{"formula": "ScAlN2", "sg": "R-3m", "case": "+3% uniaxial strain along [11-20]", "xc": "optB88-vdW", "direction-averaged hole mass mh (harmonic mean) [m_e]": 0.487, "strain-induced change in total energy [meV/atom]": 9.519, "applied uniaxial stress (σ > 0 for tension) [GPa]": 9.908}
{"formula": "NiFe2", "sg": "No. 225", "xc": "vdW-DF-C09", "E_form [eV/atom]": 0.61}
{"formula": "R-Nb2O5", "sg": "No. 12", "xc": "PBE0@PBE", "calculated bandgap energy [eV]": 4.82, "measured": "Nb2O5 (amorphous): band gap = 3.4 eV"}
{"formula": "hexagonal GaTe", "sg": "No. 194", "xc": "PBEsol+D3(BJ)", "Fermi-level density of states [states/eV per atom]": 0.016}
{"formula": "V3Ge", "sg": "No. 221", "xc": "DFT-LDA", "cell volume per atom [Å³/atom]": 12.8, "measured": "V3Ge (Pm-3n): volume = 13.61 Å³/atom (diffraction)"}
{"formula": "rock-salt MgSe", "sg": "No. 225", "xc": "AM05", "calculated Eg (direct) [eV]": 2.489, "measured": "MgSe (zinc blende, F-43m): band gap = 4.05 eV (300 K)"}
{"formula": "B2 FeCo", "sg": "No. 221", "xc": "MACE-MPA-0 (machine-learned potential)", "speed of sound (longitudinal, polycrystalline) [km/s]": 6.648, "transverse sound velocity vt of the polycrystalline aggregate [km/s]": 3.697, "Debye temperature from elastic wave velocities [K]": 540.6}
{"formula": "AlSb", "sg": "No. 205", "xc": "GGA-PBEsol", "cell volume per atom [Å³/atom]": 26.6, "measured": "AlSb (F-43m): volume = 28.86 Å³/atom (diffraction)"}
{"formula": "rutile TiO2", "xc": "GGA-PBE", "crystal density [g/cm3]": 4.139, "avg. NN distance rNN [Å]": 1.960, "a [Å]": 4.647, "lattice parameter c [Å]": 2.968, "average Ti-site bond length (6 nearest neighbors) [Å]": 1.975, "measured": "density = 4.25 g/cm³ (rutile), a = 4.594, c = 2.959 Å (rutile)"}
{"formula": "GeBiSbTe4", "sg": "No. 160", "xc": "DFT-LDA", "remark": "without LO-TO splitting", "highest Γ-point phonon frequency [cm⁻¹]": 174}
{"formula": "YLuAl2O6", "sg": "No. 121", "case": "under an applied pressure of 5 GPa", "xc": "GGA-PBE", "a [Å]": 5.173, "lattice parameter c [Å]": 7.389, "crystal density [g/cm3]": 6.949, "avg. NN distance rNN [Å]": 1.953, "smallest first-neighbour distance of aluminum [Å]": 1.847, "largest Al–ligand distance in the first coordination shell [Å]": 1.888}
{"formula": "ordered SnSe0.5S1.5", "case": "two-dimensional crystal, isotropic in-plane strain of +0.75%", "xc": "PET-OMat-S (machine-learned potential)", "lowest zone-center optical phonon frequency (negative if imaginary) [cm⁻¹]": 63.67}
{"formula": "Au4InBi", "sg": "R3", "case": "-3% biaxial strain in the (0001) plane", "xc": "GGA-PBEsol", "εzz (z normal to the (0001) plane) [%]": 3.621}
{"formula": "Sc3Al2N5", "sg": "R-3m", "case": "+0.8% biaxial strain in the (0001) plane", "xc": "GGA-PBE", "calculated Eg (direct) [eV]": 1.588}
{"formula": "Ba3Zr2TiO9", "sg": "P4/mmm", "case": "+0.5% uniaxial strain along [110]", "xc": "MACE-MPA-0 (machine-learned potential)", "cell volume per atom [Å³/atom]": 14.7}
{"formula": "Ni3PSn2Cl", "sg": "R3m", "case": "-2% uniaxial strain along [11-20]", "xc": "PET-OMat-S (machine-learned potential)", "cell volume per atom [Å³/atom]": 16.7}
{"formula": "Fe2PtPd", "sg": "No. 47", "xc": "EAM (force field)", "Voigt–Reuss–Hill shear modulus [GPa]": 57.67, "polycrystalline Young's modulus (Hill) [GPa]": 156.9}
{"formula": "SnBiSbSe4", "sg": "R3m", "xc": "r2SCAN+SOC", "calculated bandgap energy [eV]": 0.00}
{"formula": "ordered Zr0.5Ti0.5CrFe", "sg": "No. 38", "case": "-2% biaxial strain parallel to (010)", "xc": "GGA-PBE", "total magnetic moment per atom [μ_B/atom]": 0.27}
{"formula": "thortveitite-type In2Si2O7", "xc": "DFT-LDA", "smallest first-neighbour distance of indium [Å]": 2.097, "largest In–ligand distance in the first coordination shell [Å]": 2.212}
{"formula": "bcc Fe", "case": "+2% biaxial strain parallel to (001)", "xc": "DFT-LDA", "total magnetic moment per atom [μ_B/atom]": 1.98, "measured": "unstrained Fe (bcc, Im-3m): saturation moment per atom = 2.2 μB (0 K)"}
{"formula": "Mn3Ni3AsP2", "sg": "No. 189", "xc": "GGA-PBE", "remark": "not the ground state", "a [Å]": 5.959, "lattice parameter c [Å]": 3.530, "crystal density [g/cm3]": 7.308, "avg. NN distance rNN [Å]": 2.301}
{"formula": "LaGeGa", "sg": "No. 119", "xc": "GGA-PBEsol", "remark": "doubtful: it includes the strain energy of another functional's geometry", "E_form [eV/atom]": -0.76}
{"formula": "V2C", "sg": "No. 164", "case": "keeping the Ta2C lattice", "xc": "GGA-PBE", "calculated bandgap energy [eV]": 0.00, "measured": "unstrained VC0.5 (alloy, orthorhombic, Pbcn): band gap = 0 eV (a metal, no gap)"}
{"formula": "YGa2Al3N6", "sg": "P3m1", "case": "+3% biaxial strain in the (11-20) plane", "xc": "GGA-PBE", "a [Å]": 3.313, "lattice parameter c [Å]": 16.41, "crystal density [g/cm3]": 4.288, "avg. NN distance rNN [Å]": 1.978, "smallest first-neighbour distance of gallium [Å]": 1.998, "largest Ga–ligand distance in the first coordination shell [Å]": 2.036}
{"formula": "ordered Zr0.5Ti0.5Se2", "sg": "No. 115", "case": "under an applied pressure of 0.5 GPa", "xc": "r²SCAN", "calculated bandgap energy [eV]": 0.24}
{"formula": "SiO2", "sg": "No. 181", "xc": "Vashishta (force field)", "cell volume per atom [Å³/atom]": 13.3, "measured": "volume = 13.23 Å³/atom (diffraction)"}
{"formula": "Bi3SbTe6", "case": "two-dimensional crystal, isotropic in-plane strain of +3%", "xc": "PBE+D3", "conduction-band effective mass [m_e]": 0.09}
{"formula": "γ-CuI", "sg": "F-43m", "case": "at 2 GPa", "xc": "GW (G0W0@PBE)", "calculated bandgap energy [eV]": 1.83, "measured": "CuI (sphalerite, F-43m) at ambient pressure: band gap = 2.95 eV (298 K, direct)"}
{"formula": "Li2CaSiO4", "sg": "No. 152", "case": "uniaxially strained by +2.4% along [0001]", "xc": "rigid-ion Morse (force field)", "strain-induced change in total energy [meV/atom]": 2.462, "applied uniaxial stress (σ > 0 for tension) [GPa]": 2.998}
{"formula": "B4NPAs2", "sg": "Pmm2", "xc": "PBE+D3(BJ)", "cell volume per atom [Å³/atom]": 14.8}
{"formula": "PtVGeSi", "sg": "No. 6", "xc": "GGA-PBEsol", "crystal density [g/cm3]": 9.732, "avg. NN distance rNN [Å]": 2.460, "a [Å]": 5.701, "lattice parameter b [Å]": 3.253, "lattice parameter c [Å]": 6.380, "angle β between the conventional lattice vectors a and c [deg]": 91.05}